{"compound": "HgMnCl6", "space_group": "C2/m, No. 12", "method": "rev-vdW-DF2", "volume per atom [A^3/atom]": 24}
{"compound": "TiWSe4", "space_group": "P2/m, No. 10", "method": "r2SCAN+rVV10", "volume per atom [A^3/atom]": 21}
{"compound": "CsUAuTe3", "space_group": "Cmcm", "system": "+2.4% biaxial strain in the (010) plane", "method": "LDA", "volume per atom [A^3/atom]": 33}
{"compound": "Ba2BiTaO6", "space_group": "R-3, No. 148", "method": "MACE-MPA-0 (machine-learned potential)", "volume per atom [A^3/atom]": 16}
{"compound": "beryllium selenide (BeSe)", "space_group": "P6_3/mmc, No. 194", "system": "external pressure of 8 GPa", "method": "GFN1-xTB (tight binding)", "volume per atom [A^3/atom]": 14}
{"compound": "Y4CoRh5Sn4", "space_group": "Pm, No. 6", "method": "PET-OMat-S (machine-learned potential)", "volume per atom [A^3/atom]": 20}
{"compound": "VMo4Sn", "space_group": "Cmmm", "method": "PET-OMat-S (machine-learned potential)", "volume per atom [A^3/atom]": 16}
{"compound": "Au3Cd", "space_group": "I4/mmm, No. 139", "system": "uniaxially strained by +2% along [110]", "method": "LDA", "volume per atom [A^3/atom]": 17, "expt.": "unstrained Au3Cd (P4/mmm): volume 17.46 Å³/atom (diffraction)"}
{"compound": "Y4Co2Sn5", "space_group": "C2/m, No. 12", "method": "r2SCAN", "volume per atom [A^3/atom]": 23}
{"compound": "MgMn2SSe2", "space_group": "Imm2", "method": "MACE-MPA-0 (machine-learned potential)", "remark": "not the ground state", "volume per atom [A^3/atom]": 25}
{"compound": "K2CdSiTe4", "space_group": "I-42m, No. 121", "system": "ordering with I-42m symmetry, 33% of pairs unlike", "method": "r2SCAN", "volume per atom [A^3/atom]": 33}
{"compound": "YFeIrSi2", "space_group": "I-4m2, No. 119", "system": "(001)-plane biaxial strain: -2%", "method": "HSE06", "volume per atom [A^3/atom]": 15}
{"compound": "BaSr3Pd", "space_group": "I4mm, No. 107", "method": "HSE06", "volume per atom [A^3/atom]": 49}
{"compound": "xenon(II) chloride (XeCl2)", "space_group": "I4/mmm, No. 139", "method": "r2SCAN+D3(BJ)", "volume per atom [A^3/atom]": 43}
{"compound": "CaAu2Sn7", "space_group": "I4/mmm", "system": "+1.5% uniaxial strain along [001]", "method": "PBEsol", "volume per atom [A^3/atom]": 26}
{"compound": "simple hexagonal elemental silicon", "space_group": "P6/mmm, No. 191", "system": "input structure in space group P6/mmm", "method": "MACE-MPA-0 (machine-learned potential)", "volume per atom [A^3/atom]": 15, "expt.": "Si (Fd-3m): volume 20.02 Å³/atom (300 K, diffraction)"}
{"compound": "Ti8Ir3Cu5", "space_group": "P4mm, No. 99", "method": "HSE06", "volume per atom [A^3/atom]": 15}
{"compound": "rocksalt gallium monotelluride", "system": "uniaxially strained by -0.75% along [001]", "method": "OFR2", "volume per atom [A^3/atom]": 24, "expt.": "unstrained GaTe (C2/m): volume 29.94 Å³/atom (diffraction)"}
{"compound": "Cd4PbTe5", "space_group": "R-3m, No. 166", "method": "PBEsol", "volume per atom [A^3/atom]": 28}
{"compound": "Hg2Pb3SnS6", "space_group": "P3m1, No. 156", "method": "PBEsol", "volume per atom [A^3/atom]": 23}
{"compound": "Sr2Y2O5", "space_group": "P4/mmm, No. 123", "method": "CHGNet 0.3.0 (machine-learned potential)", "volume per atom [A^3/atom]": 17}
{"compound": "ScSeF", "space_group": "C2/m, No. 12", "method": "SCAN+rVV10", "volume per atom [A^3/atom]": 18}
{"compound": "trichromium dicarbide (Cr3C2)", "space_group": "Cmcm, No. 63", "system": "(001)-plane biaxial strain: +1%", "method": "r2SCAN", "volume per atom [A^3/atom]": 9, "expt.": "unstrained Cr3C2 (Pnma): volume 8.98 Å³/atom (diffraction)"}
{"compound": "Hf4MnCu", "space_group": "P4/mmm, No. 123", "system": "uniaxially strained by -0.5% along [100]", "method": "PET-OMat-S (machine-learned potential)", "volume per atom [A^3/atom]": 18}